Computed values

With PBE+D3, we obtain for Sb2Se2Te (R3m) (-2% biaxial strain in the (0001) plane) a calculated E$_{g}$ of 0.41 eV.
Calculations on SnGeO$_{4}$ (I-4m2, #119) with rigid-ion Morse (force field) yield a K$_{0}$ of 200 GPa.
With LDA, we obtain for hexagonal molybdenum phosphide (ε_[11-20] = +1.2%, uniaxial) a calculated E$_{g}$ of 0.00 eV. In experiments on unstrained MoP (P-6m2), the band gap is 0 eV (a metal, no gap).
With PBE, we obtain for Hf$_{2}$NS (Pmm2, #25) an E$_{f}$ of -1.32 eV per atom.
Calculations on intermetallic MnPtPd$_{2}$Ni$_{4}$ (P4mm, #99) with PET-OMat-S (machine-learned potential) yield a lowest Γ-point phonon frequency excluding acoustic modes (imaginary reported as negative) of 102.2 1/cm.
Calculations on ZrNb2MoN4 (Cm) (+3% biaxial strain in the (100) plane, other dimensions held) with LAK yield a calculated E$_{g}$ of 0.00 eV.
Calculations on In$_{5}$P$_{3}$As$_{2}$ (Cm, #8) with PBE+D3(BJ) (remark: doubtful: it includes the strain energy of another functional's geometry) yield an E$_{f}$ of -0.20 eV per atom.
With PET-MAD-S 1.6 (machine-learned potential), we obtain for LaNbO4 (I41/a) (at 9 GPa) a cell volume per atom of 13.1 Å³ per atom. Experimentally, LaNbO4 (C2/c) at ambient pressure has a volume of 13.95 Å³/atom (diffraction).
Calculations on an ultrathin sheet of copper(I) bromide with r2SCAN yield an E$_{vac}$ − E$_{CBM}$ of 3.43 eV.
Calculations on WGd$_{2}$BC (P4$_{2}$/mnm, #136) with PBE+U yield a unit-cell edge length a of 5.985 Å and a cell parameter along the c axis of 9.934 Å.
Calculations on the lithium scandium cobalt hydride LiScCoH$_{5}$ (P4/nmm, #129) (+3% equibiaxial strain in (001)) with PBE yield a strain energy E$_{s}$ of 5.844 meV/atom and a mean in-plane stress σ$_{∥}$ (positive = tensile) of 3.827 GPa.
With PBE, we obtain for the scandium indium nitride Sc$_{4}$InN$_{5}$ (R-3m, #166) (-1% equibiaxial strain in (0001)) a reciprocal of the direction-averaged inverse hole effective mass of 0.396 m₀, a strain energy E$_{s}$ of 3.555 meV/atom and a mean in-plane stress σ$_{∥}$ (positive = tensile) of -4.661 GPa.